{"formula": "Sn₄S₅Se₃", "sg": "No. 6", "xc": "LAK", "theoretical maximum gap around the Fermi energy [eV]": 1.130, "theoretical ε(lowest unoccupied) − ε(highest occupied) [eV]": 1.130, "measured": "SnS1.25Se0.75 (alloy, P-3m1): optical gap = 1.71 eV (300 K, piezoreflectance)"}
{"formula": "α-potassium bifluoride", "xc": "mBJ", "theoretical maximum gap around the Fermi energy [eV]": 11.62, "theoretical ε(lowest unoccupied) − ε(highest occupied) [eV]": 11.62}
{"formula": "AlIn₂GaO₆", "sg": "No. 187", "case": "Sn-on-In substitution, 1/6 substitution", "xc": "optB88-vdW", "theoretical maximum gap around the Fermi energy [eV]": 1.409, "theoretical ε(lowest unoccupied) − ε(highest occupied) [eV]": 0.000}
{"formula": "InGa₃S₄", "sg": "No. 156", "case": "neutral Ga-site vacancy (site 2 of 3), calculated in a cell of 32 atoms", "xc": "rev-vdW-DF2", "remark": "doubtful: the moment doesn't fit the electron count, so bands are partly filled on this k-mesh", "theoretical maximum gap around the Fermi energy [eV]": 0.767, "theoretical ε(lowest unoccupied) − ε(highest occupied) [eV]": 0.000}
{"formula": "B6P5N", "sg": "Cm", "xc": "GFN1-xTB (tight binding)", "theoretical maximum gap around the Fermi energy [eV]": 1.931, "theoretical ε(lowest unoccupied) − ε(highest occupied) [eV]": 1.931}
{"formula": "HfZr₃O₈", "sg": "No. 25", "case": "Y-on-Zr substitution (site 2 of 2), 1/12 substitution", "xc": "DFT (r2SCAN)", "theoretical maximum gap around the Fermi energy [eV]": 4.635, "theoretical ε(lowest unoccupied) − ε(highest occupied) [eV]": 0.000}
{"formula": "α-sodium hexafluoroarsenate", "case": "Mo-on-As substitution, 1/4 substitution", "xc": "DFT (PBEsol)", "theoretical maximum gap around the Fermi energy [eV]": 4.030, "theoretical ε(lowest unoccupied) − ε(highest occupied) [eV]": 0.000}
{"formula": "silica", "sg": "No. 5", "xc": "HSE06@PBE", "theoretical maximum gap around the Fermi energy [eV]": 7.545, "theoretical ε(lowest unoccupied) − ε(highest occupied) [eV]": 7.545, "measured": "SiO2 (α-quartz, P3121): band gap = 8.9 eV"}
{"formula": "Na₂TiMoO₆", "sg": "No. 146", "xc": "LDA+U", "theoretical maximum gap around the Fermi energy [eV]": 1.945, "theoretical ε(lowest unoccupied) − ε(highest occupied) [eV]": 1.945}
{"formula": "Li4PbSe2I2", "sg": "P4/mmm", "case": "Sb substituting for Se, 25% Sb", "xc": "HSE06+D3(BJ)", "remark": "doubtful", "theoretical maximum gap around the Fermi energy [eV]": 0.993}
{"formula": "ZnO", "sg": "P42/mnm", "case": "neutral O vacancy, under +3% of biaxial strain in the (001) plane, 32-atom cell", "xc": "HSE06+D4", "theoretical maximum gap around the Fermi energy [eV]": 2.580, "theoretical ε(lowest unoccupied) − ε(highest occupied) [eV]": 2.580, "measured": "undoped ZnO (P63mc): band gap = 3.2 eV (300 K)"}
{"formula": "ZnCdC₂O₆", "sg": "No. 148", "xc": "PBE0@PBE", "theoretical maximum gap around the Fermi energy [eV]": 5.746, "theoretical ε(lowest unoccupied) − ε(highest occupied) [eV]": 5.746}